Q: What does DFT (PBEsol) give for Au2CdSnTe4 (I-42m) (at 1 GPa)?
A: The volume per atom is 31.7 A^3/atom.

Q: What does MACE-MPA-0 (machine-learned potential) give for LiInO2 (P63/mmc)?
A: The volume per atom is 14.0 A^3/atom.

Q: What does DFT (PBE) give for TaNb3N4 (P3m1)?
A: The mean density of states in a window of roughly ±0.2 eV centred on E_F is 0.273 states/eV per atom.

Q: What does DFT-LDA give for cubic cobalt monogermanide (under +1.8% shear between [001] and [110])?
A: The theoretical band gap E_g is 0.00 eV.
As measured, unstrained CoGe (P213) has a band gap of 0 eV (metallic, no gap).

Task: estimate the r²SCANh result for monoclinic ScInN2 (Pm, #6).
Answer: theoretical smallest direct gap 2.736 eV

Q: What does DFT (PBEsol) give for Ga5Al3N8 (Cm)?
A: The directionally averaged hole effective mass (harmonic mean) is 0.667 m0.

Task: estimate the DFT-LDA result for Y3NiAlS7 (P63) (spins ferromagnetic).
Answer: theoretical band gap E_g 0.24 eV

Q: What does r2SCAN meta-GGA give for an atomically thin sheet of gallium(II) telluride (uniaxial strain ε_yy = +4%, y in-plane and ⊥ shortest lattice vector) (remark: doubtful: it includes the strain energy of another functional's geometry)?
A: The strain energy is 3.864 meV/atom.

Q: What does DFT (PBEsol) give for trigonal C5Si7 (P3m1, #156) (at 6 GPa) (remark: doubtful: the k-mesh, or the interpolation on it, may be too coarse)?
A: The volume per atom is 11.3 A^3/atom.

Q: What does HSE06 hybrid DFT give for tetragonal barium monoxide (P4/nmm, #129)?
A: The theoretical band gap E_g is 4.16 eV.
Measurements on BaO (Fm-3m) find a band gap of 3.95 eV.

Q: What does PBE+U give for monoclinic Na4Cu2CrO6 (Cm, #8)?
A: The maximum local spin moment is 2.910 μ_B.

Task: estimate the DFT (PBEsol) result for O3-lithium titanium disulfide.
Answer: volumetric mass density 3.224 g cm⁻³, average nearest-neighbour interatomic distance 2.468 angstrom, lattice parameter a 3.406 angstrom, lattice parameter c 18.29 angstrom and Ti-site bond length averaged over the 6 nearest neighbours 2.447 angstrom
Measurements on it find a = 3.53, c = 18.075 Å (3-layer polytype, powder).